formula & space group & case & method & calculated direct band gap [eV] & measured \\
\hline
hafnium(IV) selenide & P6$_3$/mmc & 2D sheet, 1-layer-thick film & PBE+D3(BJ) & 1.221 & bulk HfSe2 (1T, P-3m1): smallest direct gap 2.02 eV (reflectivity) \\
CdHgTe$_2$ & - & (11$\bar{2}$0)-oriented film, t$_{film}$ ≈ 7 Å, surface ∥ parent {110}_cubic & HSE06@PBE & 1.609 & - \\